LiAsO3 (space group #167) was studied in DFT (PBE) (remark: doubtful), where its directionally averaged hole effective mass (harmonic mean) equals 1.452 m_e.
Within DFT (PBEsol), InAg2Ge (space group #123) is found to have an E_form of 0.09 eV per atom.
SrMg3O4 (space group Pm-3m) was studied in PBEsol+D3(BJ), where its Hill shear modulus equals 93.35 GPa, its Hill-averaged Young's modulus equals 224.4 GPa, its VRH Poisson's ratio equals 0.202, its aggregate compressional wave velocity V_P equals 7.928 km s⁻¹, its shear sound speed (polycrystalline) equals 4.845 km s⁻¹ and its Debye temperature from elastic constants equals 701.2 K.
Within r2SCAN+rVV10, Zn2STe (space group P-4m2) is found to have a directionally averaged hole effective mass (harmonic mean) of 0.281 m_e.
Within DFT (PBEsol), BN (space group #216) (-2% biaxial strain parallel to (110)) is found to have a density of 3.637 g/cm3, a mean nearest-neighbour (NN) spacing of 1.533 Å, a shortest center-to-vertex distance in the B coordination polyhedron of 1.533 Å, a longest B bond length in the first coordination shell of 1.555 Å and an out-of-plane strain normal to (110) of 0.500 %. Measurements on unstrained BN (zinc blende (c-BN), F-43m) find a density of 3.47 g/cm³.
GaBAs2 (space group #115) was studied in DFT (PBEsol), where its average volume per atom equals 17.8 Å3/atom.
Within DFT (PBEsol), W2Al3 (space group I4/mmm) is found to have a compression modulus of 164 GPa.
cubic CdSe (space group #216) was studied in DFT (PBEsol), where its theoretical minimum direct band gap equals 0.444 eV. As measured, it has a band gap of 1.7 eV (zincblende, 300 K).
Within DFT (r2SCAN), rhombohedral NaN3 (uniaxially strained by +3% along [0001]) is found to have an average volume per atom of 14.3 Å3/atom.
zircon-type VLaO4 was studied in DFT (PBEsol), where its average volume per atom equals 14.9 Å3/atom. As measured, VLaO4 (P21/c) has a volume of 13.91 Å³/atom (diffraction).
alpha-Zr (at a pressure of 6 GPa) was studied in optB86b-vdW, where its average volume per atom equals 21.6 Å3/atom. As measured, Zr (P63/mmc) at ambient pressure has a volume of 23.28 Å³/atom (diffraction).
Ga3NP2 (space group #156) was studied in DFT (LDA), where its average volume per atom equals 16.6 Å3/atom.